Computed values

formula; space group; case; functional; remark; result; measured
tetragonal ScInAl2As4; #123; -; PBEsol; -; calculated bandgap energy 0.00 eV; -
monoclinic ordered InP0.6As0.4; #8; -1.2% uniaxial deformation along [010]; PBEsol; -; volume 26.4 Å3/atom; -
rhombohedral GeSi2N4; #160; +2.4% uniaxial deformation along [1-100]; GFN1-xTB (tight binding); -; calculated bandgap energy 2.47 eV; -
lonsdaleite (C); #194; -; revPBE+D3(BJ); -; orientationally averaged effective hole mass (harmonic average) 0.456 m0; C (diamond, Fd-3m): hole mass = 0.75 m_e (300 K, density-of-states)
cubic La2Zr2O7; #227; +3% uniaxial deformation along [001]; HSE06; -; calculated direct gap E_g,dir 5.507 eV; -
NbRu3O8; Cmmm; -; MACE-MPA-0 (machine-learned potential); -; volume 11.3 Å3/atom; -
face-centered cubic Pt; -; -; LDA; -; "mean density of states in a window of roughly ±0.2 eV centred on E_F 1.734 states/eV per atom; mean magnitude of the group velocity on the Fermi surface 4.427 10⁵ m/s; isotropic shear modulus μ (Hill approximation) 77.11 GPa; Young's modulus (Voigt–Reuss–Hill average) 214.2 GPa; elastic tensor component C11 394.0 GPa; elastic tensor component C12 283.9 GPa"; shear modulus = 59.7 GPa, Young's modulus = 171 GPa (298 K, commercially pure), C11 = 348.7 GPa (single crystal, 300 K, inelastic X-ray scattering), C12 = 250.7 GPa (cubic, single crystal)
tetragonal Au2MgSnTe4; #121; at a pressure of 1 GPa; PET-OMAD-S (machine-learned potential); -; volume 31.8 Å3/atom; -
Nb; Im-3m; -; SCAN; -; volume 18.1 Å3/atom; volume = 17.98 Å³/atom (diffraction)
zincblende GaBi; #216; -; vdW-DF-C09; -; mean density of states in a window of roughly ±0.2 eV centred on E_F 0.102 states/eV per atom; -
α-LiBO2; -; -1% equibiaxial strain in (001); GLLB-SC; -; electron band mass 0.67 m0; -
Ti2AlN; P63/mmc; -1% biaxial strain in the (0001) plane; PBEsol; -; "cell length a 2.935 angstrom; c 13.61 angstrom; calculated density 4.474 g/cm^3; mean nearest-neighbor separation 2.243 angstrom; minimum first-shell distance around N 2.054 angstrom; distance from nitrogen to the furthest atom in its first coordination sphere 2.054 angstrom"; unstrained Ti2AlN (H phase, P63/mmc): a = 2.991, c = 13.619 Å, density = 4.3 g/cm³ (from X-ray lattice parameters)
tetragonal YSc3Al3N7; #107; -; PBEsol; doubtful: it includes the strain energy of another functional's geometry; ΔE_f -1.83 eV per atom; -
orthorhombic In2Ga2P3As; #25; -; GLLB-SC; -; electron band mass 0.09 m0; -
hexagonal FeNbS2Te2; #187; -; SCAN; -; net spin moment 0.47 μB per atom; -
rutile NbO2; #136; -; PBEsol; -; volume 11.7 Å3/atom; NbO2 (I41/a): volume = 11.72 Å³/atom (diffraction)
rhombohedral InGaO3; #155; +1% equibiaxial strain in (0001); PET-OMat-S (machine-learned potential); -; "E_strained − E_unstrained 2.282 meV atom⁻¹; average in-plane normal stress (+ tensile, − compressive) 3.099 GPa"; -
orthorhombic RuB4; #58; uniaxial [100] strain of +2.4%, laterally clamped; PBEsol; -; mean density of states in a window of roughly ±0.2 eV centred on E_F 0.266 states/eV per atom; -
LaFe2As2; P3221; -; PBE; -; ΔE_f -0.58 eV per atom; -
rhombohedral InGaAl2O6; #146; +1.5% uniaxial deformation along [11-20]; SevenNet-0+D3(BJ) (machine-learned potential); -; volume 9.8 Å3/atom; -
orthorhombic Hf2TiO6; #71; with the lattice vectors of Hf2ZrO6; PBE0; -; calculated bandgap energy 3.82 eV; -
monoclinic ZnWO4; -; -1.5% uniaxial deformation along [100]; PBEsol; -; static ε_r 18.5; unstrained ZnWO4 (P2/c): static permittivity = 16.6
NbWMoS6; Cm; +1% biaxial strain in the (100) plane; PBE+D3(BJ); -; "cell length a 11.88 angstrom; b-axis lattice constant 3.243 angstrom; c 9.563 angstrom; calculated density 5.894 g/cm^3; mean nearest-neighbor separation 2.409 angstrom; minimum first-shell distance around W 2.392 angstrom"; -
orthorhombic TiRuSi2; #31; -; MACE-MPA-0 (machine-learned potential); -; volume 13.9 Å3/atom; -